{"compound": "O6Sc2SiZn", "space_group": "No. 14", "method": "SevenNet-0+D3(BJ) (machine-learned potential)", "shear modulus (Hill average) [GPa]": 71.69, "Young's modulus (Hill average) [GPa]": 190.3, "Poisson's ratio (Hill average)": 0.327, "longitudinal speed of sound in a polycrystal [km/s]": 7.660, "transverse speed of sound in a polycrystal [km/s]": 3.884, "elastic Debye temperature [K]": 606.5}
{"compound": "BaFe2Al9", "space_group": "P6/mmm", "system": "-0.5% biaxial strain in the (0001) plane", "method": "PET-MAD-S 1.6 (machine-learned potential)", "energy relative to the unstrained cell [meV/atom]": 0.436, "mean in-plane stress, positive in tension [GPa]": -0.780}
{"compound": "Ag4GaLa2Sn", "space_group": "No. 166", "method": "PW91", "density of states within about 0.2 eV of the Fermi level [states/eV per atom]": 0.273}
{"compound": "alpha-silver antimony sulfide", "space_group": "No. 15", "system": "+0.75% strain applied along the [001] axis", "method": "MACE-MPA-0 (machine-learned potential)", "volume [Å³/atom]": 24.7, "experiment": "unstrained AgSbS2 (C2/c): volume = 23.17 Å³/atom (diffraction)"}
{"compound": "Si5Ta3", "space_group": "No. 123", "system": "P = 10 GPa", "method": "DFT (r2SCAN)", "density of states within about 0.2 eV of the Fermi level [states/eV per atom]": 0.709}
{"compound": "NiAl3 (nickel trialuminide)", "space_group": "No. 166", "method": "DFT (PBEsol)", "density of states within about 0.2 eV of the Fermi level [states/eV per atom]": 0.313, "mean Fermi velocity [10⁵ m/s]": 6.882, "Drude plasma energy (mean over directions) [eV]": 6.376, "Drude plasma energy (in the basal plane) [eV]": 6.549, "Drude plasma energy (along c) [eV]": 6.017, "resistivity times mean free path, ρλ (mean over directions) [10⁻¹⁶ Ω m²]": 11.32}
{"compound": "wurtzite InAs", "space_group": "P63mc", "system": "+2% uniaxial strain along [1-100]", "method": "DFT (PBE)", "volume [Å³/atom]": 29.9, "experiment": "unstrained InAs (F-43m): volume = 27.79 Å³/atom (diffraction)"}
{"compound": "Al8LuMn4", "space_group": "No. 139", "method": "DFT (PBE)", "volume [Å³/atom]": 14.4}
{"compound": "As4CdIn4S", "space_group": "No. 160", "system": "(10-10) biaxial strain, ε = +0.5%", "method": "SevenNet-0 (machine-learned potential)", "volume [Å³/atom]": 29.2}
{"compound": "NbP2Ta", "space_group": "No. 44", "method": "DFT (PBE)", "lowest optical phonon at the zone centre (negative if imaginary) [cm⁻¹]": 158.9}
{"compound": "InAl7N8", "space_group": "Pm", "system": "on the lattice of GaAl7N8", "method": "DFT (PBE)", "mean distance to the nearest neighbour [Å]": 1.886, "mean distance from the In site to its 4 nearest neighbours [Å]": 2.081}
{"compound": "GeO8Zr3", "space_group": "No. 47", "system": "at the lattice parameters of HfZr3O8", "method": "DFT (r2SCAN)", "calculated smallest direct gap [eV]": 1.474}
{"compound": "ScSbSe2Te", "space_group": "R3m", "method": "PBE+D3(BJ)", "elastic constant C33 [GPa]": 59.98, "elastic constant C44 [GPa]": 28.00}
{"compound": "N2TiZr", "space_group": "No. 187", "method": "DFT (LDA)", "volume [Å³/atom]": 10.4}
{"compound": "Al2InSb3", "space_group": "No. 156", "method": "GW (G0W0@PBE)", "calculated smallest direct gap [eV]": 1.266}
{"compound": "TiTaC2", "space_group": "C2/m", "system": "+2.25% uniaxial strain along [001]", "method": "TPSS", "density of states within about 0.2 eV of the Fermi level [states/eV per atom]": 0.292}
{"compound": "CrSi2 (chromium disilicide)", "space_group": "No. 225", "method": "MACE-MPA-0 (machine-learned potential)", "remark": "without LO-TO splitting", "top optical phonon [cm-1]": 322, "experiment": "CrSi2 (P6222): highest zone-centre phonon = 456 cm⁻¹ (the highest Raman-active mode, at 295 K, by Raman spectroscopy, on a single crystal)"}
{"compound": "NiAs-type molybdenum mononitride", "space_group": "No. 194", "system": "(0001) biaxial strain, ε = +1.5%", "method": "DFT (r2SCAN)", "volume [Å³/atom]": 10.2, "experiment": "unstrained MoN (P63mc): volume = 10.01 Å³/atom (diffraction)"}
{"compound": "HgPdO2", "space_group": "Pmna", "method": "DFT (r2SCAN)", "calculated smallest direct gap [eV]": 0.212}
{"compound": "As2BIn7P6", "space_group": "No. 6", "method": "DFT (LDA)", "volume [Å³/atom]": 23.4}
{"compound": "HfO8Ti3", "space_group": "No. 8", "method": "DFT (r2SCAN)", "remark": "doubtful: it includes the strain energy of another functional's geometry", "energy of formation [eV/atom]": -3.45}
{"compound": "ZnGeN2 (zinc germanium nitride)", "space_group": "No. 166", "method": "PET-OMat-S (machine-learned potential)", "shear modulus (Hill average) [GPa]": 68.62, "Young's modulus (Hill average) [GPa]": 184.1, "elastic constant C11 [GPa]": 406.6, "elastic constant C12 [GPa]": 113.2, "elastic constant C13 [GPa]": 77.46, "elastic constant C33 [GPa]": 390.8}
{"compound": "rock-salt cadmium sulfide", "space_group": "No. 225", "method": "DFT (r2SCAN)", "bulk modulus [GPa]": 83, "experiment": "CdS (P63mc): bulk modulus = 64.3 GPa"}
{"compound": "BiGaGe2Te5", "space_group": "No. 156", "system": "+2% strain applied along the [1-100] axis", "method": "rev-vdW-DF2", "remark": "doubtful: the cells may differ in a second way, such as a distortion that only some of them made, so their differences needn't come from the stated change", "density of states within about 0.2 eV of the Fermi level [states/eV per atom]": 0.373, "energy relative to the unstrained cell [meV/atom]": -0.106}